formula; symmetry; case; theory; remark; result; lab value
aluminum nitride; -; two-dimensional (2D) nanosheet; PBE; -; mean in-plane Young's modulus of the sheet 113.4 N/m; -
CdSnPbS3; I4mm; -; PBEsol; -; "lattice constant a 4.068 Å; lattice constant c 16.95 Å; density 6.328 g/cm³; mean distance to the nearest neighbour 2.650 Å"; -
Ge7C; Amm2; -; GFN1-xTB (tight binding); without LO-TO splitting; highest zone-center phonon 379 cm-1; -
MnFe; Pm-3m; -; r2SCAN; -; magnetic moment 1.51 μB/atom; -
CdYRbN2; Pm; -; PBEsol; -; energy relative to the P-4m2 order 67.18 meV/atom; -
Al2GaIn2P5; Cm; +2.25% (100) biaxial strain, out-of-plane dimension fixed; optB88-vdW; -; hole mass (harmonic mean over directions) 0.248 m_e; -
GaAl2Sb3; P3m1; at 4 GPa; HSE06@PBE; -; calculated band gap 1.45 eV; -
Mo2ZrHfN4; Pmm2; Pmm2 ordering, 62% unlike pairs; revPBE; -; density of states within about 0.4 eV of the Fermi level 0.329 states/eV per atom; -
CuIrTi2; P4/mmm; lattice parameters set to Ti2CoCu values; r2SCAN; -; "density of states within about 0.2 eV of the Fermi level 0.738 states/eV per atom; mean Fermi velocity 2.434 10⁵ m/s"; -
ZnSiN2; P3m1; -0.75% biaxial strain in the (0001) plane; HSE06@PBE; -; calculated band gap 2.30 eV; -
W2Hf2SeSTe6; Pm; on the lattice of W2Mo2SeSTe6; rev-vdW-DF2; -; "mean distance to the nearest neighbour 2.652 Å; mean distance from the Hf site to its 6 nearest neighbours 2.804 Å"; -
Pd2CoSi6; I4/mmm; lattice parameters set to CoNi2Si6 values; PBEsol; -; "mean distance to the nearest neighbour 2.290 Å; mean distance from the Pd site to its 8 nearest neighbours 2.352 Å"; -
MgHgPtGd; F-43m; -; PBE; -; formation energy -0.68 eV/atom; -
ZnCd2F6; Immm; -; PBEsol; -; formation energy -2.14 eV/atom; -
Mo2Re2SSe7; P3m1; -; rev-vdW-DF2; -; density of states within about 0.4 eV of the Fermi level 0.476 states/eV per atom; -
lead zirconate; Amm2; -; PBE; -; calculated smallest direct gap 2.921 eV; -
NbTa5N6; Cm; 5 GPa; r2SCAN; -; "longest distance from Nb to its first shell of neighbours 2.170 Å; change in volume -1.504 %"; -
Ag5PS4I2; Amm2; -; revPBE+D3(BJ); without LO-TO splitting; highest zone-center phonon 517 cm-1; -
GaInO3; R3c; biaxial ε_∥ = +1.5%, (0001) plane; PBEsol; -; volume 11.2 Å³/atom; unstrained GaInO3 (P63/mmc): volume = 11.42 Å³/atom (diffraction)
Cs4HfSnI12; R-3m; -; HSE06@PBE; -; calculated smallest direct gap 1.342 eV; -
Mn3CuAs2; Pnma; -; PBE; -; "lattice constant a 12.62 Å; lattice constant b 3.547 Å; lattice constant c 7.352 Å"; a = 13.067, b = 3.817, c = 7.319 Å (X-ray diffraction, on the paper's own axes)
Ag3Zn; Pm-3m; -; PBE; without LO-TO splitting; highest zone-center phonon 160 cm-1; -
ReW; R-3m; 16 GPa; PBE+SOC; -; density of states within about 0.2 eV of the Fermi level 0.899 states/eV per atom; -
NaH2As3O9; P-1; -1% biaxial strain in the (001) plane; PBEsol; -; "longest distance from O to its first shell of neighbours 1.857 Å; strain normal to the (001) plane 0.891 %"; -